Computed values

Q: What does MACE-MPA-0+D3(BJ) (machine-learned potential) give for GaAlP₂ (Pmn2₁)?
A: The polycrystalline shear modulus in the Voigt-Reuss-Hill approximation is 41.76 GPa, the Hill Young's modulus EH is 108.9 GPa, the Poisson's ratio (Voigt–Reuss–Hill average) is 0.304, the Vickers hardness (empirical model) is 6.306 GPa, the longitudinal sound velocity vl (polycrystalline) is 6.744 km s⁻¹ and the polycrystalline transverse sound velocity is 3.581 km s⁻¹.

Task: estimate the PBE result for TiSi₃O₈ (C2) (remark: doubtful: it includes the strain energy of another functional's geometry).
Answer: ΔHf -2.8 eV atom⁻¹

Task: estimate the WC result for Zr₃Mo₃Bi₂ (R32).
Answer: near-Fermi-level density of states (DOS, window half-width ≈ 0.2 eV) 0.633 states/eV per atom

Task: estimate the r2SCAN result for Ge₂SSe (P4/nmm).
Answer: mh* (harmonic average over directions) 0.104 mₑ

Q: What does HSE06 give for ZrSi₅C₆ (P3m1)?
A: The computed band gap is 1.3 eV.

Q: What does PBE+U give for PbV₂F₈ (I4/mmm)?
A: The a-axis lattice constant is 4.997 angstrom and the unit cell dimension c is 12.05 angstrom.

Task: estimate the HSE06@PBE result for LuTaN2F2 (P-4m2).
Answer: computed band gap 3.6 eV

Task: estimate the PBEsol result for GaBNSb (R3m) (at 3 GPa).
Answer: relative volume variation -2.591 %

Q: What does LDA give for Cd2ZnSeTe2 (Imm2) (+4.5% shear strain between [010] and [001])?
A: The average electron effective mass is 0.06 mₑ.

Q: What does PBEsol give for InAlP₂ (R3m)?
A: The computed min. direct gap is 1.314 eV.
Measurements on Al0.5In0.5P (alloy, F-43m) find a smallest direct gap of 2.61 eV (film, 6e+17 carriers per cm³, p-type cladding layer in laser structure, photoreflectance).

Task: estimate the PBE result for a sheet of In3GaSe4 (remark: doubtful).
Answer: E_vac − E_CBM 4.5 eV

Task: estimate the rev-vdW-DF2 result for SnGe₃Se₄ (Pm).
Answer: a-axis lattice constant 4.417 angstrom, b lattice parameter 3.964 angstrom, unit cell dimension c 11.21 angstrom, ρ 5.518 g/cm3, mean NN distance 2.615 angstrom and conventional unit cell angle β 90.45 degrees

Q: What does PBE+D3(BJ) give for HfVSe₄ (P2/m) (remark: doubtful: the average over energy may be far from the value at the Fermi level itself, and can even change the other way)?
A: The near-Fermi-level density of states (DOS, window half-width ≈ 0.2 eV) is 0.454 states/eV per atom.

Task: estimate the LDA result for Ca₃Ag₃AsP₂ (P6̄2m) (P6̄2m configuration, 67% heteroatomic pairs).
Answer: computed band gap 0.0 eV

Task: estimate the PET-OMat-S (machine-learned potential) result for Sc₄Ir₂InAl (Pmmm).
Answer: bulk modulus K 99 GPa

Q: What does LDA give for ZrW2TiSi4 (Pmm2) (at 4 GPa)?
A: The near-Fermi-level density of states (DOS, window half-width ≈ 0.2 eV) is 0.414 states/eV per atom.

Q: What does PBE give for Sn₄GeSi₇ (Pm) (remark: doubtful: it includes the strain energy of another functional's geometry)?
A: The ΔHf is 0.1 eV atom⁻¹.

Q: What does WC give for LiAgIn₂Se₄ (I4̄)?
A: The mh* (harmonic average over directions) is 0.292 mₑ.

Q: What does r2SCAN give for VSiO₄ (I4₁md)?
A: The average electron effective mass is 2.16 mₑ.

Q: What does SevenNet-l3i5 (machine-learned potential) give for Ge₇Sn₃ (Imm2)?
A: The ΔHf is 0.0 eV atom⁻¹.

Task: estimate the PBE result for wurtzite SiC (+2.4% (101̄0) biaxial strain).
Answer: computed band gap 2.1 eV
In experiments on unstrained SiC (2H, P63mc), the band gap is 3.2 eV.

Q: What does PBE+D3(BJ) give for α-Sn (Fd-3m) (+1.6% uniaxial strain along [001])?
A: The volume is 36 A^3/atom.
In the lab, unstrained Sn (Fd-3m) shows a volume of 34.19 Å³/atom (diffraction).

Task: estimate the PW91 result for Sr₂NBr (R3̄m) (remark: doubtful: it includes the strain energy of another functional's geometry).
Answer: ΔHf -1.4 eV atom⁻¹

Q: What does r2SCAN give for ScHfCu₂ (P4/mmm)?
A: The computed band gap is 0.0 eV.

Q: What does PBEsol give for La₂Mn₂O₃Se₂ (I4/mmm) (nonmagnetic calculation)?
A: The volume is 15 A^3/atom.

Q: What does rev-vdW-DF2 give for TiZrTe4 (P2/m) (+1.2% uniaxial strain along [010]) (remark: doubtful)?
A: The near-Fermi-level density of states (DOS, window half-width ≈ 0.2 eV) is 0.384 states/eV per atom.

Task: estimate the PBEsol result for VNbO4 (Pc) (+1.6% biaxial strain in the (001) plane, other dimensions held).
Answer: mean NN distance 1.934 angstrom, distance from niobium to the closest atom in its first coordination shell 1.912 angstrom and d_max from Nb to its first coordination shell 2.112 angstrom

Q: What does PET-OMAD-S (machine-learned potential) give for beta-tridymite SiO₂ (P6₃/mmc) (+1.6% uniaxial strain parallel to [0001]) (remark: without LO-TO splitting)?
A: The top zone-centre optical mode is 1220 1/cm.
Experimentally, unstrained SiO2 (P42/mnm) has a highest zone-centre phonon of 966.2 cm⁻¹ (Raman).

Task: estimate the SevenNet-0 (machine-learned potential) result for orthorhombic LaInO₃ (Pnma).
Answer: volume 14 A^3/atom
When LaInO3 (Pnma) is measured, the volume is 13.97 Å³/atom (295 K, diffraction).

Task: estimate the PBE result for Al₆PAs₅ (Pm) (-4.5% (001) biaxial strain).
Answer: average electron effective mass 0.30 mₑ

Q: What does r2SCAN give for AuIn₄ (Ccce)?
A: The near-Fermi-level density of states (DOS, window half-width ≈ 0.2 eV) is 0.353 states/eV per atom.

Q: What does PBE give for Zn₂HfSiO₆ (R3)?
A: The ΔHf is -2.3 eV atom⁻¹.